KCr(SeO4)2 in C2/m, #12 / r²SCAN / calculated minimum vertical gap between the valence and conduction bands 2.72 eV
Sr2Fe2(PO4)3F2 in P-1 / HSE / calculated minimum vertical gap between the valence and conduction bands 0.75 eV
beta-BaZn2As2 / HSE / calculated minimum vertical gap between the valence and conduction bands 0.82 eV / calculated energy gap including spin-orbit interaction 0.27 eV / calculated smallest direct gap including spin–orbit coupling (SOC) 0.76 eV; vs observed: band gap 0.23 eV (tetragonal ThCr2Si2-type (beta), ceramic, four-probe dc conductivity)
Ba2SrZn3F12 in R-3m, #166 / HSE / calculated minimum vertical gap between the valence and conduction bands 7.00 eV / calculated energy gap including spin-orbit interaction 6.99 eV
PuCuZnP2 in P3m1, #156 / HSE / calculated minimum vertical gap between the valence and conduction bands 0.63 eV
Cs2RbIn9 in I-4m2 / r²SCAN / calculated minimum vertical gap between the valence and conduction bands 0.30 eV
RbSrI2Cl in P4/mmm, #123 / r²SCAN+rVV10 / calculated minimum vertical gap between the valence and conduction bands 4.41 eV / calculated energy gap including spin-orbit interaction 3.99 eV
CaAg2SnBr6 in R-3, #148 / HSE / calculated minimum vertical gap between the valence and conduction bands 3.83 eV / calculated energy gap including spin-orbit interaction 3.64 eV / calculated smallest direct gap including spin–orbit coupling (SOC) 3.72 eV
RbLiNpSe3 in Cmcm, #63 / HSE / calculated minimum vertical gap between the valence and conduction bands 1.98 eV
RbK2AlF6 in P21/c / r²SCAN / calculated minimum vertical gap between the valence and conduction bands 7.41 eV
CuFe2Rh3S8 in R3m / HSE / calculated minimum vertical gap between the valence and conduction bands 1.08 eV
CaFe(SO4)2 in C2/m, #12 / HSE / calculated minimum vertical gap between the valence and conduction bands 4.05 eV